Simulation summary

Task: estimate the r2SCAN result for Pt₁₂Gd₂B₅ (P1) (remark: the magnetic order is undecided).
Answer: highest magnetic moment on any atom 7.00 μB, J_s 0.00 T, magnitude of the spin polarization at the Fermi level 0.0 % and energy of the lowest non-ferromagnetic order relative to the ferromagnetic state -3 meV per magnetic atom

Task: estimate the HSEsol result for CuK₂Sb (Cmcm).
Answer: calculated E_g^dir 1.93 eV, calculated band gap including spin-orbit coupling 1.70 eV, mass density 3.44 g/cm3 and signed distance to the hull of all other phases (positive above) -18 meV/atom

Experiment gives LaTe (Fm-3m) a volume of 32.91 Å³/atom (diffraction).
Task: estimate the PBE result for rock-salt LaTe (Fm-3m).
Answer: volume 34 Å3/atom

Q: What does r2SCAN+U give for MnCuAg₂O₄ (C2/m)?
A: The calculated E_g^dir is 0.83 eV.